Task: estimate the PET-OMat-S (machine-learned potential) result for Mn6AlSn (P-6m2) (remark: not the ground state).
Answer: Voigt–Reuss–Hill shear modulus 55.64 GPa, isotropic Young's modulus in the Voigt–Reuss–Hill (VRH) scheme 139.0 GPa, elastic stiffness coefficient c11 167.1 GPa, elastic stiffness coefficient c12 61.34 GPa, elastic stiffness coefficient c13 45.98 GPa and elastic stiffness coefficient c33 190.2 GPa

Q: What does PBEsol give for tetragonal SrFeCO2 (P4/mmm, #123) (under uniaxial strain of -4.5% in the [001] direction, other dimensions fixed) (remark: doubtful)?
A: The strain energy per atom is 35.74 meV/atom.

Task: estimate the PBEsol result for β-molybdenum digermanide (I4/mmm, #139) (biaxial ε∥ = +0.5%, (001) plane).
Answer: a-axis lattice constant 3.315 Å, cell length c 8.173 Å, D_calc 8.919 g/cm^3, average distance from each atom to its closest neighbor 2.665 Å, shortest bond length from Mo to its first coordination sphere 2.693 Å and distance from molybdenum to the furthest atom in its first coordination sphere 2.761 Å
Measurements on unstrained MoGe2 (β, I4/mmm) find a = 3.313, c = 8.195 Å (X-ray diffraction). Measurements on unstrained MoGe2 (β, MoSi2 type, I4/mmm) find a density of 8.91 g/cm³ (X-ray).

Q: What does PBE give for orthorhombic TiRuO4 (Pmn21, #31) (remark: doubtful)?
A: The mean density of states in a window of roughly ±0.4 eV centred on EF is 0.428 states/eV per atom and the spin polarization near the Fermi level is -12.43 %.

Task: estimate the HSE06 result for chalcostibite copper antimony disulphide (biaxial ε∥ = +1.6%, (001) plane).
Answer: calculated minimum direct band gap 1.530 eV
In experiments on unstrained CuSbS2 (Pnma), the smallest direct gap is 1.45 eV (powder, diffuse reflectance).

Q: What does PBEsol give for monoclinic GaAl2B3N6 (Cm, #8)?
A: The hole effective mass (harmonic mean over directions) is 0.798 m_e.

Task: estimate the SevenNet-0 (machine-learned potential) result for YAlO3 (I4/mcm).
Answer: mean atomic volume 10.3 Å3/atom
Measurements on YAlO3 (P63/mmc) find a volume of 12.34 Å³/atom (diffraction).

Q: What does vdW-DF-cx give for tetragonal Pt5InP (P4/mmm, #123) (biaxial ε∥ = +1.5%, (001) plane)?
A: The mean density of states in a window of roughly ±0.2 eV centred on EF is 0.160 states/eV per atom.

Task: estimate the PBE result for AgScO2 (P63/mmc).
Answer: calculated bandgap 2.30 eV
In the lab, AgScO2 (R-3m) shows an optical gap of 3.8 eV (powder, diffuse reflectance).

Task: estimate the PBE result for orthorhombic ordered Sn0.125Ge0.875 (Pmm2, #25) (biaxial ε∥ = -0.8%, (001) plane).
Answer: a-axis lattice constant 4.112 Å, b-axis lattice constant 13.53 Å, cell length c 7.211 Å, D_calc 5.192 g/cm^3, average distance from each atom to its closest neighbor 2.507 Å and shortest bond length from Sn to its first coordination sphere 2.600 Å

Q: What does PBE give for SbFeO3 (R3c)?
A: The a-axis lattice constant is 5.669 Å, the cell length c is 14.42 Å, the D_calc is 5.599 g/cm^3 and the average distance from each atom to its closest neighbor is 1.953 Å.

Q: What does PBE0 give for monoclinic YSc2InN4 (C2/m, #12)?
A: The calculated minimum direct band gap is 3.010 eV.

Task: estimate the PET-OMat-S (machine-learned potential) result for cubic Bi3ZnN (Pm-3m, #221).
Answer: lowest Γ-point phonon frequency excluding acoustic modes (imaginary reported as negative) -140.9 cm^-1

Q: What does PBE+D3(BJ) give for trigonal Au2Cu (P-3m1, #164) (biaxial ε∥ = +1.5%, (0001) plane)?
A: The mean density of states in a window of roughly ±0.2 eV centred on EF is 0.290 states/eV per atom, the Fermi velocity averaged over the Fermi surface is 11.12 10⁵ m/s, the strain energy per atom is 4.552 meV/atom and the mean biaxial stress (tension positive) is 2.929 GPa.

Task: estimate the r2SCAN result for a free-standing 2D crystal of HfTiSiGeTe8 (remark: doubtful: it includes the strain energy of another functional's geometry).
Answer: E_f -0.44 eV/atom

Q: What does PBE give for monoclinic ordered Cd0.75Zn0.25O (C2/m, #12)?
A: The D_calc is 7.637 g/cm^3, the average distance from each atom to its closest neighbor is 2.270 Å, the a-axis lattice constant is 10.95 Å, the b-axis lattice constant is 3.288 Å, the cell length c is 5.728 Å and the angle β between the conventional lattice vectors a and c is 100.1 degrees.

Task: estimate the r2SCAN+D3(BJ)-ATM+SOC result for cubic AlLaO3 (Pm-3m, #221) (under uniaxial strain of +3% in the [110] direction, other dimensions fixed).
Answer: electron band mass 0.55 m_e

Q: What does LDA give for BaTaNb2O6 (Cm)?
A: The mean density of states in a window of roughly ±0.2 eV centred on EF is 0.322 states/eV per atom.

Task: estimate the HSE06 result for tetragonal magnesium hafnate (P4mm, #99) (at the lattice parameters of MgTiO3).
Answer: calculated bandgap 3.54 eV

Q: What does PBEsol give for orthorhombic MnFePtPd (Pmmm, #47) (under 2.5 GPa pressure)?
A: The mean density of states in a window of roughly ±0.4 eV centred on EF is 0.818 states/eV per atom and the maximum atom-resolved spin moment is 3.377 Bohr magnetons.

Q: What does PET-MAD-S 1.6 (machine-learned potential) give for orthorhombic PtAg2H2 (Immm, #71) (+0.75% [010] uniaxial strain)?
A: The mean atomic volume is 11.9 Å3/atom.

Q: What does rev-vdW-DF2 give for monoclinic TiPtTe4 (P2/m, #10)?
A: The D_calc is 7.822 g/cm^3, the average distance from each atom to its closest neighbor is 2.736 Å, the a-axis lattice constant is 5.995 Å, the b-axis lattice constant is 3.947 Å, the cell length c is 6.758 Å and the angle β between the conventional lattice vectors a and c is 90.48 degrees.

Task: estimate the PBEsol result for orthorhombic HfCrN2 (Pmm2, #25).
Answer: mean atomic volume 9.8 Å3/atom

Q: What does PBEsol give for rhombohedral Ti2CSi (R-3m, #166)?
A: The mean atomic volume is 12.7 Å3/atom.

Q: What does PBE give for monoclinic Al2GeSiO7 (Cm, #8)?
A: The ⟨dNN⟩ (Al site, 6-fold coordination) is 2.067 Å.

Task: estimate the rigid-ion Morse (force field) result for rhombohedral magnesium metastannate (R32, #155) (under 5 GPa pressure).
Answer: mean atomic volume 11.0 Å3/atom

Task: estimate the PBE+U result for orthorhombic RbSrFeO3 (Cmce, #64).
Answer: a-axis lattice constant 5.865 Å, b-axis lattice constant 11.47 Å and cell length c 12.54 Å

Q: What does PBE give for monoclinic H2YGaO4 (Pm, #6) (biaxial ε∥ = -2%, (001) plane)?
A: The a-axis lattice constant is 4.590 Å, the b-axis lattice constant is 3.219 Å, the cell length c is 5.277 Å, the D_calc is 4.785 g/cm^3, the average distance from each atom to its closest neighbor is 1.429 Å and the shortest bond length from H to its first coordination sphere is 1.021 Å.

Q: What does r2SCAN+rVV10 give for hexagonal ordered GaTe0.5Se0.5 (P-6m2, #187) (ordered P-6m2 structure with 5% unlike-atom pairs) (remark: doubtful: it includes the strain energy of another functional's geometry)?
A: The relative energy vs. the P-6m2 ordering with 30% heteroatomic pairs is 0.069 meV/atom.

Q: What does PBE+D3 give for monoclinic PbGeF8 (C2/m, #12)?
A: The mean atomic volume is 13.8 Å3/atom.

Task: estimate the PBEsol result for orthorhombic InGa2As3 (Imm2, #44) (under 1 GPa pressure).
Answer: a-axis lattice constant 4.076 Å, b-axis lattice constant 12.23 Å, cell length c 5.777 Å, D_calc 5.522 g/cm^3, average distance from each atom to its closest neighbor 2.464 Å and shortest bond length from Ga to its first coordination sphere 2.437 Å

Q: What does MACE-MPA-0 (machine-learned potential) give for tetragonal LaYAl2O6 (P4/mmm, #123)?
A: The elastic stiffness coefficient c44 is 136.0 GPa, the Hill-averaged Poisson ratio is 0.238, the polycrystalline longitudinal elastic wave velocity vl is 7.817 km/s, the transverse acoustic velocity vT in polycrystalline form is 4.583 km/s and the ΘD (elastic) is 686.8 K.